First-principles data

formula  space group  case  functional  EA [eV]  experimental value
Al₂SeS  P-3m1, #164  two-dimensional crystal, 2-layer stack  HSE06@PBE  3.89  -
PbSnI₄  -  two-dimensional crystal  HSEsol  3.92  -
AlN  -  neutral Al vacancy in a sheet, supercell size: 32 atoms  HSE03  4.28  -
ferroelectric LiNbO₃  R3c, #161  (11-20) face, slab thickness = 10.3 Å  GGA-PBE  3.75  LiNbO3 (R3c): electron affinity 1.5 eV
2H-WS2  P63/mmc  sheet, 2 layers  LDA  4.25  WS2 (R3m): electron affinity 3.62 eV (film, 1 layer, inverse photoemission with UPS)
AlSb  F-43m  (110) surface, 17.4 Å film  PBE+D3(BJ)  3.99  electron affinity 3.65 eV (single crystal, (110) face, photoelectric threshold minus gap)
Cs₃HBr₂  P-6m2, #187  (11-20) face, slab thickness = 9.8 Å  HSE06@PBE  1.10  -
Ruddlesden-Popper Ba₂ZrS₄  -  (100) face, slab thickness = 9.9 Å  GGA-PBEsol  3.33  -